crystal  symmetry  system  lab value  functional  remark  volume [Å³ per atom]
Zr3C2  C2/m  -  -  PBEsol  -  15
ZnTl2SnSb4  I-42m  -  -  HSE06  -  34
Li3SbS4  I-42m  -  -  PBEsol  -  21
Pt3Al  Pm-3m  -  -  mBEEF  -  14
CCl2F2  Fdd2  -  -  r2SCAN+D3(BJ)-ATM  -  20
Rb4RuO4  C2/m  -  -  PBEsol  -  21
MgCdZnTe3  P2  -  -  PET-OMat-S (machine-learned potential)  -  30
CdGaAsO  R3m  -  -  PBEsol  -  19
ZnBiAsSe  R3m  -  -  PBEsol  -  29
AlB2N3  P-4m2  under 3 GPa pressure  -  PBEsol  -  7
SrPbSn2O6  R3  -1.6% uniaxial deformation along [0001]  -  PBEsol+D3(BJ)  -  15
HgCN2  P2_1/c  +3% (010) biaxial strain  unstrained HgCN2 (P21/c): volume 15.25 Å³/atom (diffraction)  rVV10  -  16
Ta2CoAl3  R-3m  under 2.5 GPa pressure  -  EAM (force field)  doubtful: it relaxed to a cell whose proportions differ from the given one's by over 8%  16
ordered CdI1.5Cl1.5  C2  -  -  N12  -  52
Ti2Pd2InGa  P-6m2  -  -  r2SCAN  -  16
AgZnAlTe3  Cm  -  -  PET-OMat-S+D3(BJ) (machine-learned potential)  -  29